Computed values

LaGa₂ [P6/mmm] was studied in PBE, where its atomic volume equals 24 Å3/atom. Experimentally, it has a volume of 23.72 Å³/atom (293 K, diffraction).

LaYS4 [P21] (start: r²SCAN) was studied in G₀W₀@r2SCAN, where its minimum direct G0W0 band gap (r2SCAN starting point) equals 2.11 eV and its r2SCAN-based G0W0 direct–fundamental gap difference equals 0.74 eV.

Within r2SCAN+U, Li₂VIO₇ [P1] is found to have a bulk modulus B_0 of 73 GPa.

Within PBE, TiCoB [Pnma] is found to have an atomic volume of 10 Å3/atom.

Within r²SCAN, CsRbAgAu [F4̄3m] is found to have an atomic volume of 39 Å3/atom.

Ta₃B₇ [C2/m] was studied in PBE, where its density ρ equals 10.89 g/cm³, its energy of cohesion equals 7.48 eV per atom and its density of states at the Fermi level equals 0.17 per eV per atom.

K₃CrSe₄ [Fmm2] was studied in r²SCAN, where its net magnetic moment μ equals 0.1 μB/atom.

Mn₂SnS₄ [Cmmm] was studied in r2SCAN+rVV10, where its net magnetic moment μ equals 0.0 μB/atom.

BaHgTe [P4/nmm] was studied in PBE, where its density ρ equals 6.60 g/cm³, its E_hull (compound itself excluded from the hull) equals 75 meV per atom and its energy of cohesion equals 2.63 eV per atom.

Within r²SCAN, Ni₂ZnAl₂ (112̄0) [P3̄m1] (treated as non-magnetic) is found to have a workfunction of 4.7 eV.

Cs₂ScInBr₆ [I4/m] was studied in r2SCAN+rVV10, where its ΔH_f equals -1.8 eV per atom.

Within r²SCAN, BaCu₂PdO₄ [P4/mmm] is found to have a theoretical E_gap of 0.0 eV.

LiSb(BO₃)₂ [Pc] was studied in r²SCAN, where its net magnetic moment μ equals 0.0 μB/atom.

MgPdBr₆ [R3] was studied in vdW-DF-cx, where its ΔH_f equals -0.7 eV per atom.

BiF₅ (bismuth pentafluoride) [Immm] was studied in r2SCAN+D4, where its density ρ equals 4.53 g/cm³. Measurements on BiF5 (I4/m) find a density of 5.55 g/cm³ (298 K).

KFe₂F₆ [C2/m] was studied in r2SCAN+rVV10, where its net magnetic moment μ equals 0.0 μB/atom.